Computed values

compound, symmetry, functional, result, observed
orthorhombic Ga3LaSrO7, "Cmm2, No. 35", r2SCAN, theoretical Eg (direct) 3.98 eV, -
Ruddlesden-Popper Al2La2SrO7, -, r2SCAN, theoretical Eg (direct) 3.60 eV, -
pyrite-type ZnSe2, -, r2SCAN, theoretical Eg (direct) 1.35 eV, -
orthorhombic AgYBaTe2Se, "Cmcm, No. 63", r2SCAN+rVV10, theoretical Eg (direct) 1.61 eV; theoretical Eg^SOC 0.97 eV, -
CuMg2F6, P42/mnm, r2SCAN, theoretical Eg (direct) 1.11 eV, -
hexagonal ZnSrOS, "P6_3mc, No. 186", r2SCAN, theoretical Eg (direct) 3.13 eV, -
AgCuS, Cmcm, r2SCAN, theoretical Eg (direct) 0.43 eV, "AgCuS (room-temperature orthorhombic (beta), Cmc21): band gap = 0.9 eV (optical diffuse reflectance)"